Computed values

1. Cs<sub>2</sub>GeHgTe<sub>4</sub> [No. 121]: HSEsol volume 37.4 Å^3/atom
2. Sc4HfN5 [C2/m]: r²SCAN net magnetization 0.00 Bohr magnetons per atom
3. NbMoB3 [Cmcm], (131) surface: the study of adsorption in HSE06 (starting from r2SCAN's structures) E<sub>ads</sub> of CO (HSE06) -1.458 eV
4. Co<sub>4</sub>Mn<sub>3</sub>Si(01-15) [No. 166]: r²SCAN surface energy σ 2.58 J/m2
5. stillwellite-type barium borophosphate: r²SCAN volume 12.9 Å^3/atom; vs experiment: volume 12.75 Å³/atom (diffraction)
6. Pt<sub>8</sub>Zr [No. 139]: r²SCAN ΔE<sub>f</sub> -0.54 eV per atom
7. Ta<sub>3</sub>W [No. 71]: r²SCAN ΔE<sub>f</sub> -0.06 eV per atom
8. FeI<sub>3</sub>Zr<sub>3</sub> [No. 11]: r2SCAN+rVV10 (remark: the magnetic order is undecided) net magnetization 0.00 Bohr magnetons per atom
9. O<sub>9</sub>Sb<sub>2</sub>SrTa<sub>2</sub> [No. 42]: DD-r2SCANH with spin-orbit coupling theoretical VBM–CBM gap 3.73 eV
10. Fe<sub>12</sub>Tc(02-21) [No. 148]: r²SCAN surface energy σ 2.70 J/m2
11. N<sub>6</sub>Sc<sub>8</sub>Zr [No. 12]: r²SCAN volume 14.1 Å^3/atom
12. Ba<sub>2</sub>O<sub>5</sub>Sc<sub>2</sub> [No. 55]: G0W0@r2SCAN, before the exciton theoretical E<sub>g</sub> (G0W0, no excitonic correction) 4.59 eV